Computed values

At the GGA-PBE level, a thin film exposing the (0001) face of TaGe₂ (around 11 angstroms thick, outermost germanium swapped out for aluminum) shows a work function Φ of 4.37 eV.
Experiment gives ZnO (wurtzite, P63mc) an electron affinity of 4.35 eV. According to GGA-PBE, B3 ZnO(110) surface (film thickness 4.9 Å) has an E_vac − E_CBM of 4.34 eV.
At the GGA-PBEsol level, a free-standing 2D crystal of TaWTe₄ in Cm, No. 8 (2 layers thick) shows a work function Φ of 4.86 eV.
At the HSEsol level, the (11-20) surface of Zn2SSe in R3m (5.8 Å film) shows an E_vac − E_CBM of 3.47 eV.
According to r²SCAN, a Sb_Te center (site 2 of 2) in ordered Cd₀.₄Zn₀.₆S₀.₆Te₀.₄ in R3m, No. 160 (substituted fraction x = 1/8) has a substitution energy of 1.51 eV.
According to WC, a Sb_Se center (next to 2 Mo and 1 W) in a sheet of ordered W₀.₅Mo₀.₅Se₂ (substituted fraction x = 1/24) (remark: doubtful: it includes the strain energy of another functional's geometry) has a substitution energy of 2.19 eV.
At the WC level, ordered Sc₀.₅In₀.₅N(110) surface in P4/mmm, No. 123 (film thickness 9.1 Å) (remark: doubtful: the gap is so narrow that the bands may be crossed or inverted) shows a calculated energy band gap of 0.09 eV.
According to GGA-PBEsol, the (010) surface of TaMo in Cmmm (14.0 Å film) has a density of electronic states g(E) within roughly 0.2 eV on either side of the Fermi level of 0.790 states/eV per atom.
Measurements on ZrO2 (P21/c) find a volume of 11.88 Å³/atom (diffraction). According to LDA+U, anatase-type ZrO₂ in I4₁/amd, No. 141 has a mean atomic volume of 14.0 Å³/atom.
According to r²SCAN, ordered Si₀.₅Ge₀.₂₅Sn₀.₂₅(11-20) surface in R3m, No. 160 (10.3 Å thick hydrogen-passivated film) has an E_vac − E_CBM of 3.37 eV.
According to SCAN, the (010) surface of AlGa2B3N6 in Cm (8.6 Å film) (remark: doubtful: the cells may differ in a second way, such as a distortion that only some of them made, so their differences needn't come from the stated change) has an E_vac − E_CBM of 3.07 eV.
At the r²SCAN level, Ag shows a density of electronic states g(E) within roughly 0.4 eV on either side of the Fermi level of 0.283 states/eV per atom.
At the rVV10 level, a sheet of Sn2GeZnO4 in Pm (1 layer) shows a hole conductivity effective mass (directional harmonic mean) of 3.650 m_e.
At the EAM (force field) level, NiFe(10-10) surface in R-3m, No. 166 (film thickness 5.1 Å) shows a surface energy γ of 1.83 J m⁻².
Experimentally, In0.4Ga0.6N (alloy, P63mc) has a band gap of 2.05 eV (film, optical transmission). At the GGA-PBE level, ordered In₀.₄Ga₀.₆N in C2, No. 5 shows a calculated energy band gap of 0.74 eV.
At the PET-OMAD-S (machine-learned potential) level, InGa2Al3Sb6 in Cm shows a mean atomic volume of 29.8 Å³/atom.
According to GGA-PBEsol, CdZnSeTe in P3m1 has an E_form of -0.49 eV atom⁻¹.
According to RPBE+D3, a neutral Cu_In center (site 2 of 2) in LiCuIn₂Se₄ in I-4, No. 82 (32 atoms/cell) (remark: doubtful) has a net μ_spin per cell of 0.450 Bohr magnetons and a largest atomic spin magnetic moment of 0.066 Bohr magnetons.
According to r²SCAN, a thin film exposing the (110) face of GaP (ca. 10 Å thick) has an E_vac − E_CBM of 4.37 eV.
At the GGA-PBE level, the (001) surface of Cr3S4-type FeTi2S4 in C2/m (5.3 Å film) shows a net spin moment of 0.42 μB per atom.
According to GGA-PBEsol, an Y_Hf center in ordered Hf₀.₅Zr₀.₂₅Ti₀.₂₅O₂ in P-42m, No. 111 (substituted fraction x = 1/4) has a lattice parameter a of 5.093 Å, a c of 5.062 Å, a ⟨d⟩ from the doped site to its 8 NNs of 2.325 Å and a volume change per atom of 3.282 %.
According to PET-OMat-S (machine-learned potential), a Zn_Al center (11-fold site) in Cu₂Al₃ in P-3m1, No. 164 ((0001)-oriented, in-plane biaxial strain of +1.6%, 1 of 27 sites doped) has a substitution energy of -0.01 eV.
At the SCAN level, Na₃HF₂ in C2/m, No. 12 shows a calculated energy band gap of 4.73 eV.
At the GGA-PBEsol level, Li₃Al₂GaO₆ in C2/m, No. 12 shows a low-frequency dielectric constant of 12.8.